Simulation summary

Q: What does DFT-PBEsol give for Sc<sub>2</sub>Ni<sub>2</sub>Ga [Immm, no. 71]?
A: The lowest optical phonon at the zone centre (negative if imaginary) is 111.5 cm⁻¹.

Q: What does DFT-PBEsol give for PbCdSn<sub>2</sub>Se<sub>4</sub> [C2/m, no. 12]?
A: The elastic Debye temperature is 206.7 K.

Q: What does EV93 give for MgBeHg<sub>2</sub>Te<sub>4</sub> [I-42m, no. 121]?
A: The hole mass (harmonic mean over directions) is 0.217 m_e.

Task: estimate the hybrid DFT (HSE06) result for LaLuV<sub>2</sub>O<sub>8</sub> [I-4m2, no. 119] (cell parameters taken from LuInV<sub>2</sub>O<sub>8</sub>).
Answer: calculated smallest direct gap 4.765 eV

Task: estimate the hybrid DFT (HSE06) result for RaIn<sub>2</sub>H<sub>6</sub> [R3m, no. 160].
Answer: calculated smallest direct gap 2.810 eV and hole mass (harmonic mean over directions) 1.120 m_e

Task: estimate the DFT-PBEsol result for YK<sub>2</sub>BiSeS<sub>3</sub> [Pm, no. 6].
Answer: formation energy -1.4 eV/atom

Task: estimate the optB86b-vdW result for BaIr<sub>2</sub>BAs [I4mm, no. 107].
Answer: density of states within about 0.2 eV of the Fermi level 0.286 states/eV per atom

Task: estimate the optB88-vdW result for MgCd<sub>5</sub>S<sub>4</sub>Se<sub>2</sub> [Cm, no. 8] (remark: doubtful: it includes the strain energy of another functional's geometry).
Answer: formation energy -0.8 eV/atom

Task: estimate the DFT (r2SCAN) result for Pb<sub>3</sub>HgSe<sub>4</sub> [P4/mmm, no. 123].
Answer: density of states within about 0.2 eV of the Fermi level 0.107 states/eV per atom

Task: estimate the PBEsol+D3 result for Sr<sub>6</sub>As<sub>3</sub>P [Cm, no. 8] (remark: doubtful: it includes the strain energy of another functional's geometry).
Answer: formation energy -1.1 eV/atom

Q: What does r2SCAN+D3(BJ) give for MoSTe [R3m, no. 160] ((0001) biaxial strain, ε<sub>∥</sub> = +2%, ε<sub>⊥</sub> = 0)?
A: The energy relative to the unstrained cell is 10.60 meV/atom and the mean in-plane stress, positive in tension is 4.054 GPa.

Task: estimate the DFT (r2SCAN) result for Hf2CrN [R-3m] (remark: doubtful: two programs disagree under PBEsol).
Answer: formation energy -0.7 eV/atom

Task: estimate the sX-LDA result for RbMgAsBr<sub>3</sub>Cl<sub>3</sub> [P1, no. 1].
Answer: volume 30 Å³/atom

Task: estimate the DFT-PBEsol result for ScAlN<sub>2</sub> [I4<sub>1</sub>/amd, no. 141] ((110) biaxial strain, ε<sub>∥</sub> = -4.5%, ε<sub>⊥</sub> = 0).
Answer: energy relative to the unstrained cell 85.41 meV/atom and mean in-plane stress, positive in tension -33.75 GPa

Task: estimate the PET-OMat-S (machine-learned potential) result for HfZrNi<sub>4</sub>Al<sub>2</sub> [P-6m2, no. 187].
Answer: elastic constant C44 57.06 GPa, Poisson's ratio (Hill average) 0.315, longitudinal speed of sound in a polycrystal 5.410 km/s, transverse speed of sound in a polycrystal 2.811 km/s and elastic Debye temperature 383.9 K

Q: What does hybrid DFT (HSE06) give for Ba<sub>3</sub>CaO<sub>4</sub> [Cmmm, no. 65]?
A: The calculated band gap is 3.2 eV.

Q: What does DFT-PBEsol give for CdSnAsSb [I2<sub>1</sub>2<sub>1</sub>2<sub>1</sub>, no. 24]?
A: The volume is 31 Å³/atom.

Experiment gives Zr2Se (Pnnm) a volume of 19.98 Å³/atom (diffraction).
Q: What does WC give for Zr2Se [P63/mmc]?
A: The volume is 21 Å³/atom.

Q: What does DD-r2SCANH give for SbNO [Cc, no. 9] ((001) biaxial strain, ε = +1%)?
A: The calculated band gap is 3.7 eV.

Q: What does DFT-PBEsol give for NiPdIn<sub>4</sub> [P4/mmm, no. 123] (remark: without LO-TO splitting)?
A: The highest zone-center phonon frequency is 187 cm-1.

Task: estimate the hybrid DFT (HSE06) result for NaLiSe [R-3m, no. 166].
Answer: volume 21 Å³/atom

Q: What does SG4 give for Na<sub>2</sub>RbPS<sub>4</sub> [I-42m, no. 121]?
A: The hole mass (harmonic mean over directions) is 1.590 m_e, the shear modulus (Hill average) is 9.63 GPa, the Young's modulus (Hill average) is 25.34 GPa, the elastic constant C11 is 49.20 GPa and the elastic constant C12 is 15.96 GPa.

Task: estimate the DFT-PBEsol result for In5Al3Sb8 [R3m] (remark: without LO-TO splitting).
Answer: highest zone-center phonon frequency 314 cm-1

In the lab, unstrained AlSb (zincblende, F-43m) shows a smallest direct gap of 2.3 eV (0 K, at zone centre).
Task: estimate the PBEsol+SOC result for aluminium antimonide (AlSb) [F-43m, no. 216] ((001) biaxial strain, ε<sub>∥</sub> = -3.6%, ε<sub>⊥</sub> = 0).
Answer: calculated smallest direct gap 1.633 eV